Simulation summary

cuprite (Cu$_2$O), Bi replacing Cu (BiCu), 1 in 16 by HSE => theoretical maximum gap around the Fermi energy 0.365 eV, theoretical energy of the lowest unoccupied state relative to the highest occupied state 0.365 eV, net spin magnetisation per cell 1.992 μB, largest local spin magnetic moment μ$_{spin}$ 0.526 μB; vs measured: undoped Cu2O (cuprite, Pn-3m): band gap = 2.1 eV
ScIn$_2$GaN$_4$ in R3m by HSE => theoretical maximum gap around the Fermi energy 2.418 eV, theoretical energy of the lowest unoccupied state relative to the highest occupied state 2.418 eV
SiC$_2$N$_4$ in Pn-3m by PBEsol+SOC => theoretical maximum gap around the Fermi energy 4.269 eV, theoretical energy of the lowest unoccupied state relative to the highest occupied state 4.269 eV
Pb$_5$SnTe$_6$ in P2/m, S replacing Te (STe) (site 2 of 4), 1 in 12 by HSEsol (remark: doubtful: the cells may differ in a second way, such as a distortion that only some of them made, so their differences needn't come from the stated change) => theoretical maximum gap around the Fermi energy 0.884 eV, theoretical energy of the lowest unoccupied state relative to the highest occupied state 0.884 eV
lithium niobate-type ZnGeO$_3$ by r2SCAN0 => theoretical maximum gap around the Fermi energy 4.912 eV, theoretical energy of the lowest unoccupied state relative to the highest occupied state 4.912 eV
LiNbO2 in P63/mmc, Ga substituting for Nb, 1 in 8 by HSE => theoretical maximum gap around the Fermi energy 0.340 eV, theoretical energy of the lowest unoccupied state relative to the highest occupied state 0.136 eV
LiH$_3$O$_2$ in C2/m, neutral vacancy on the O sublattice (VO) (4-fold site), 48-atom cell by TM => theoretical maximum gap around the Fermi energy 4.884 eV, theoretical energy of the lowest unoccupied state relative to the highest occupied state 4.884 eV
chalcopyrite CuGaTe$_2$, Bi replacing Cu (BiCu), 1 in 8 by HSE => theoretical maximum gap around the Fermi energy 0.878 eV, theoretical energy of the lowest unoccupied state relative to the highest occupied state 0.000 eV; vs measured: undoped CuGaTe2 (chalcopyrite, I-42d): band gap = 1.23 eV
ordered Rb₀.₅K₁.₅CuAs in Pm, neutral H at an interstitial site (Hᵢ), 32-atom cell by HSE => theoretical maximum gap around the Fermi energy 0.792 eV, theoretical energy of the lowest unoccupied state relative to the highest occupied state 0.000 eV
cubic BAs in F-43m by HSE12s => theoretical maximum gap around the Fermi energy 1.784 eV, theoretical energy of the lowest unoccupied state relative to the highest occupied state 1.784 eV; vs measured: band gap = 1.8 eV (approximate value)
HfTeHI in R3m, neutral Te-on-I antisite (TeI), 28-atom cell by HSE06+D3(BJ) => theoretical maximum gap around the Fermi energy 2.016 eV, theoretical energy of the lowest unoccupied state relative to the highest occupied state 0.000 eV
MgZn2O3 in P21/m by GW (G₀W₀@HSE06) => theoretical maximum gap around the Fermi energy 4.413 eV, theoretical energy of the lowest unoccupied state relative to the highest occupied state 4.413 eV; vs measured: MgZn2O3 (alloy, P63mc): band gap = 3.99 eV (film, optical transmission)
α-GeTe in R3m, Cr replacing Ge (CrGe), 6.25% Cr by HSE => theoretical maximum gap around the Fermi energy 0.242 eV, theoretical energy of the lowest unoccupied state relative to the highest occupied state 0.000 eV, net spin magnetisation per cell 4 μB, largest local spin magnetic moment μ$_{spin}$ 3.913 μB; vs measured: undoped GeTe (distorted rock salt, R3m): band gap = 0.6 eV
LiAg$_3$Br$_4$ in I-42m, neutral vacancy on the Ag sublattice (VAg) (site 2 of 2), 32-atom cell by GFN1-xTB (tight binding) => theoretical maximum gap around the Fermi energy 2.943 eV, theoretical energy of the lowest unoccupied state relative to the highest occupied state 0.000 eV
Cd2Zn4S3Te3 in P3m1 by HSE => theoretical maximum gap around the Fermi energy 0.801 eV, theoretical energy of the lowest unoccupied state relative to the highest occupied state 0.801 eV
Sr$_3$Sc$_2$O$_6$ in I4/mmm, Ba replacing Sr (BaSr) (8-fold site), 1 in 9 by GGA-PBEsol => theoretical maximum gap around the Fermi energy 2.373 eV, theoretical energy of the lowest unoccupied state relative to the highest occupied state 2.373 eV
ReGaSi in P4/nmm, Sn substituting for Ga, 1 in 16 by HSE => theoretical maximum gap around the Fermi energy 0.591 eV, theoretical energy of the lowest unoccupied state relative to the highest occupied state 0.000 eV
Mg2Zn4S3Se3 in Pm, Br substituting for Se (site 3 of 3), 1 in 6 by HSE => theoretical maximum gap around the Fermi energy 2.813 eV, theoretical energy of the lowest unoccupied state relative to the highest occupied state 0.000 eV
InGa$_3$Te$_3$S in P3m1, neutral Te self-interstitial (Te$_\text{i}$), 32-atom cell by SOGGA11-X => theoretical maximum gap around the Fermi energy 2.534 eV, theoretical energy of the lowest unoccupied state relative to the highest occupied state 2.534 eV
CuO$_2$F$_2$ in C2/m, Sn replacing Cu (SnCu), 25% Sn by sX-LDA => theoretical maximum gap around the Fermi energy 2.956 eV, theoretical energy of the lowest unoccupied state relative to the highest occupied state 2.956 eV, net spin magnetisation per cell 9 μB, largest local spin magnetic moment μ$_{spin}$ 0.909 μB
HgWO$_4$ in C2/c, Ga replacing Hg (GaHg), 1 in 4 by HSE => theoretical maximum gap around the Fermi energy 3.424 eV, theoretical energy of the lowest unoccupied state relative to the highest occupied state 0.000 eV
Mg2Mo3O8 in P63mc, Te substituting for Mo, 1 in 6 by EV93 (remark: doubtful: a label or description may not fit the structure that was computed) => theoretical maximum gap around the Fermi energy 0.251 eV, theoretical energy of the lowest unoccupied state relative to the highest occupied state 0.000 eV
MgPbSSe in P-6m2, Sb replacing S (SbS) (next to 6 Mg), 1 in 8 by M08-SO (remark: doubtful) => theoretical maximum gap around the Fermi energy 2.434 eV
Al$_8$AsSb$_7$ in P3m1 by DD-r2SCANH => theoretical maximum gap around the Fermi energy 1.120 eV, theoretical energy of the lowest unoccupied state relative to the highest occupied state 1.120 eV
cubic CsK$_2$Sb, As replacing Sb (AsSb), 1 in 8 by DD-r2SCANH => theoretical maximum gap around the Fermi energy 2.014 eV, theoretical energy of the lowest unoccupied state relative to the highest occupied state 2.014 eV; vs measured: CsK2Sb (cubic, Fm-3m): band gap = 1.0 eV (p-type photocathode)
HgMnO$_3$ in R-3 by r²SCAN => theoretical maximum gap around the Fermi energy 1.355 eV, theoretical energy of the lowest unoccupied state relative to the highest occupied state 1.355 eV
In$_2$STe$_2$ in Fdd2, neutral In-on-Te antisite (InTe), 30-atom cell by HSE => theoretical maximum gap around the Fermi energy 0.480 eV, theoretical energy of the lowest unoccupied state relative to the highest occupied state 0.000 eV
fergusonite YTaO$_4$ in C2/c, Ge replacing Ta (GeTa), 1 in 4 by HSE => theoretical maximum gap around the Fermi energy 5.216 eV, theoretical energy of the lowest unoccupied state relative to the highest occupied state 0.000 eV, net spin magnetisation per cell 1 μB, largest local spin magnetic moment μ$_{spin}$ 0.250 μB; vs measured: undoped YTaO4 (C2/c): band gap = 5.0 eV (transmittance)
In$_4$GaAl$_3$P$_8$ in Cm by DD-r2SCANH => theoretical maximum gap around the Fermi energy 2.208 eV, theoretical energy of the lowest unoccupied state relative to the highest occupied state 2.208 eV
CsMo$_3$S$_3$ in P6$_3$/m, Ru replacing Mo (RuMo), 1 in 12 by HSE (remark: doubtful: the moment doesn't fit the electron count, so bands are partly filled on this k-mesh) => theoretical maximum gap around the Fermi energy 0.207 eV, theoretical energy of the lowest unoccupied state relative to the highest occupied state 0.000 eV, net spin magnetisation per cell 1 μB, largest local spin magnetic moment μ$_{spin}$ 0.368 μB
SnSiGe$_2$ in Pmc2$_1$, Sb replacing Sn (SbSn) (site 1 of 2), 1 in 8 by HSE => theoretical maximum gap around the Fermi energy 0.200 eV, theoretical energy of the lowest unoccupied state relative to the highest occupied state 0.000 eV
YLu$_2$ScO$_6$ in R3 by r2SCAN+rVV10 => theoretical maximum gap around the Fermi energy 4.929 eV, theoretical energy of the lowest unoccupied state relative to the highest occupied state 4.929 eV